Calculated properties

crystal	space group	system	method	remark	result	measured
Sc2GeO5	C2/c	-1% uniaxial strain along [010]	PBEsol	-	energy difference ΔE with respect to the unstrained lattice 0.702 meV/atom; uniaxial stress (tension positive) -1.783 GPa	-
Cs2CaV2O7	I4/mmm	-	PBE+U	-	volume per atom 15 Å³ per atom	-
Ti3Pt2NiSi3	P3m1	-	r2SCAN	-	direction-averaged hole mass mh (harmonic mean) 2.054 m_0	-
YFe2C2	I4/mmm	on the lattice of LaFe2C2	PBEsol	-	elastic stiffness constant C33 166.0 GPa; elastic stiffness constant C44 27.28 GPa; ν_VRH 0.264; longitudinal sound velocity vl (polycrystalline) 5.558 km/s; shear sound speed (polycrystalline) 3.148 km/s; Debye characteristic temperature from elastic data 455.2 K	-
TiNi2Ga	P4/mmm	under biaxial strain of +0.8% in the (001) plane	PET-OMat-S (machine-learned potential)	-	volume per atom 13 Å³ per atom	unstrained TiNi2Ga (Fm-3m): volume = 12.71 Å³/atom (diffraction)
ThBi	Pm-3m	-	MACE-MPA-0 (machine-learned potential)	-	volume per atom 31 Å³ per atom	-
SnAt2	P63mc	-	mBJ+SOC	-	computed lowest direct bandgap 1.003 eV	-
lithium barium orthosilicate (Li2BaSiO4)	I-42m	-	PBEsol	-	density ρ 4.147 g cm⁻³; average nearest-neighbour interatomic distance 1.882 Å; lattice parameter along the a axis 5.285 Å; length of lattice vector c 6.975 Å; mean bond length between the Si site and its 4 nearest neighbours 1.657 Å	-
CsPbI2Br	Pmmm	-	PBEsol+D3(BJ)	-	volume per atom 41 Å³ per atom	CsPbI2Br (P21/m): volume = 48.16 Å³/atom (295 K, diffraction)
MnSn6	Cmcm	-	r2SCAN	doubtful: it includes the strain energy of another functional's geometry	enthalpy of formation 0.2 eV/atom	-
Ti4Co8Sn3Si	R-3m	constrained to the Mn4Co8Sn3Si lattice	PBEsol	-	density of states within about 0.4 eV of the Fermi energy 0.635 states/eV per atom; largest single-site spin moment (m_max) 0.956 μ_B	-
In2GaAl2N5	I-4m2	-	LDA	-	computed lowest direct bandgap 0.951 eV	-
In4NAs3	P3m1	-	v2-sregTM	-	computed band gap 0.0 eV	-
YCo2Al2	I4/mmm	-	PBEsol	-	bulk modulus 126 GPa	-
Ga3AlPSb3	R3m	under biaxial strain of -0.5% in the (0001) plane	HSE06	-	density of states within about 0.2 eV of the Fermi energy 0.019 states/eV per atom	-
MnPt2Al	Cmmm	-	HSE06	not the ground state	bulk modulus 182 GPa	-
Ti3NbN	Pm-3m	-	PET-OMat-S (machine-learned potential)	-	bulk modulus 166 GPa	-
HFeOSe	Pm	(010) in-plane biaxial strain of -3%, no out-of-plane cell relaxation	PBEsol	-	computed band gap 0.0 eV	-
CoPtNi2Si4	Pm	-	PET-OMat-S (machine-learned potential)	-	volume per atom 13 Å³ per atom	-
potassium hexafluoroantimonate (KSbF6)	R-3	-	PBEsol+SOC	-	computed band gap 4.9 eV	-
Ca2La3YO8	Amm2	-	MACE-MPA-0 (machine-learned potential)	-	volume per atom 16 Å³ per atom	-
Ta2Pt2AlIn	P-4m2	-	HISS	doubtful	direction-averaged hole mass mh (harmonic mean) 0.304 m_0	-
Cs2NaFeClF5	I4mm	-	vdW-DF-cx+U	-	total magnetic moment per atom 0.5 μB/atom	-
TiNiCo2	P4/mmm	-	PBEsol	without LO-TO splitting	highest optical phonon frequency at Γ 287 1/cm	-